DFT results

WMo (P2/m)
functional: r²SCAN
computed band gap Eg: 0.00 eV

Mg2HfZrO6 (P4/mmm)
functional: MACE-MPA-0 (machine-learned potential)
lowest zone-center optical phonon frequency (negative if imaginary): -289.9 cm-1

Pd, at p = 4.5 GPa
functional: r²SCAN
DOS within ~0.2 eV of EF: 2.022 states/eV per atom
mean magnitude of the group velocity on the Fermi surface: 3.003 10⁵ m/s
melting point: 1791 K
measured: Pd (Fm-3m) at ambient pressure: melting point = 1825 K (99.99% purity)

MgGeN2 (R3m)
functional: LDA
formation energy: -0.66 eV per atom

Mo (I4/mmm)
functional: LDA
average volume per atom: 15.4 Å³/atom
measured: Mo (Im-3m): volume = 15.59 Å³/atom (diffraction)

Ga2TeSe (R3m), (0001) biaxial strain, ε = -1%
functional: LDA
computed lowest direct band-gap energy E_dir: 0.261 eV
measured: GaTe0.5Se0.5 (alloy, monoclinic, C2/m): band gap = 1.8 eV (nanostructure, photoluminescence)

HfTiSi2 (Pmc21), +1.5% biaxial strain in the (001) plane
functional: PET-OMat-S (machine-learned potential)
average volume per atom: 16.4 Å³/atom

Co2ZnO3 (C2/m), spins ferromagnetic
functional: GGA-PBEsol
remark: doubtful: it includes the strain energy of another functional's geometry
formation energy: -0.78 eV per atom

Cd3PbTe4 (Amm2)
functional: AM05
formation energy: -0.26 eV per atom

NbWC (P3m1), -0.5% strain applied along the [11-20] axis
functional: GGA-PBE
DOS within ~0.2 eV of EF: 0.360 states/eV per atom
mean magnitude of the group velocity on the Fermi surface: 6.331 10⁵ m/s

HfZrSe4 (C2/m), under +6.75% shear between [010] and [001]
functional: PBE+D3(BJ)
lowest zone-center optical phonon frequency (negative if imaginary): 56.79 cm-1

gray tin (Sn)
functional: r2SCAN+rVV10
remark: without LO-TO splitting
highest-frequency Γ mode without LO–TO splitting: 194 cm-1
measured: Sn (diamond cubic (alpha-Sn), Fd-3m): highest zone-centre phonon = 198 cm⁻¹ (film, 300 K, Raman spectroscopy)

chalcopyrite AgGaSe2
functional: GGA-PBE
a-axis lattice constant: 6.046 Å
c-axis length: 11.27 Å
ρ: 5.411 g/cc
average nearest-neighbor distance: 2.513 Å
measured: a = 5.985, c = 10.9 Å (chalcopyrite, 298 K), density = 5.84 g/cm³ (chalcopyrite, X-ray)

MoTiTe4 (P-3m1), fixed HfTiTe4 cell
functional: rev-vdW-DF2
average nearest-neighbor distance: 2.794 Å
average Mo-site bond length (6 nearest neighbors): 2.795 Å

Sn5C4Ge (R3m)
functional: PET-MAD-S 1.6 (machine-learned potential)
remark: doubtful: it relaxed to a cell whose proportions differ from the given one's by over 8%
isotropic shear modulus μ (Hill approximation): 53.98 GPa
VRH Young's modulus: 138.5 GPa
c11: 187.7 GPa
c12: 63.92 GPa
c13: 59.38 GPa
c33: 215.2 GPa

CdZnIn4O8 (F-43m), +1.5% uniaxial strain along [001]
functional: GGA-PBE
remark: doubtful
directional harmonic mean hole mass ⟨1/mh*⟩⁻¹: 2.733 m₀

BaTiO2S (P4/mmm), at 2.5 GPa
functional: PBEsol+U
average volume per atom: 15.8 Å³/atom

Pb3SnO4 (I4mm)
functional: rev-vdW-DF2
relative energy vs. P4mm ordering: -12.76 meV atom⁻¹

LuCu4Al8 (I4/mmm), +1% biaxial strain in the (001) plane
functional: MS2
DOS within ~0.4 eV of EF: 0.257 states/eV per atom

CdZn2O3 (C2)
functional: SevenNet-l3i5 (machine-learned potential)
formation energy: -1.28 eV per atom

Ruddlesden-Popper Sr2SnO4 (I4/mmm)
functional: rigid-ion Morse (force field)
lowest zone-center optical phonon frequency (negative if imaginary): 88.53 cm-1

FeB-type HfSi, -3% (001) biaxial strain, out-of-plane dimension fixed
functional: PET-MAD-S 1.6 (machine-learned potential)
strain energy per atom: 35.63 meV atom⁻¹
average in-plane stress (σxx + σyy)/2 (tensile > 0): -12.18 GPa

NbW4MoC6 (P-6m2), (0001) biaxial strain, ε = -2%
functional: GGA-PBEsol
DOS within ~0.4 eV of EF: 0.253 states/eV per atom
strain energy per atom: 23.36 meV atom⁻¹
average in-plane stress (σxx + σyy)/2 (tensile > 0): -18.27 GPa

Nb2S3Se (P3m1), at p = 1.5 GPa
functional: GFN1-xTB (tight binding)
average volume per atom: 16.1 Å³/atom

LiAuSb (P4/nmm)
functional: r²SCAN
ρ: 8.039 g/cc
average nearest-neighbor distance: 2.791 Å

stannite Cu2CdSnSe4, at p = 2 GPa
functional: LDA
computed band gap Eg: 0.00 eV
measured: Cu2CdSnSe4 (I-42m) at ambient pressure: band gap = 0.89 eV

Tl2MnCoBr6 (P-3m1), (0001) biaxial strain, ε = +1.5%
functional: GGA-PBE
a-axis lattice constant: 7.580 Å
c-axis length: 6.340 Å
ρ: 5.274 g/cc
average nearest-neighbor distance: 2.777 Å
d_min(Tl–first shell): 3.440 Å
maximum first-shell Tl–neighbour separation r_max: 3.820 Å

ilmenite-type LiNbO3 (R-3)
functional: HSE06@PBE
computed band gap Eg: 5.88 eV
measured: LiNbO3 (R3c): band gap = 4.19 eV (ultraviolet reflectivity)

Al4PAs3 (P3m1)
functional: GGA-PBE
formation energy: -0.52 eV per atom

B20 CoSi (P213), +1.6% biaxial strain in the (111) plane
functional: PET-OMat-S+D3(BJ) (machine-learned potential)
average volume per atom: 10.7 Å³/atom

Hf3ZrN4 (C2/m), C2/m ordering, 46% unlike pairs
functional: GGA-PBEsol
average volume per atom: 11.4 Å³/atom

cubic KTaO3, (001) biaxial strain, ε = -2.4%
functional: GGA-PBEsol
remark: doubtful
directional harmonic mean hole mass ⟨1/mh*⟩⁻¹: 1.413 m₀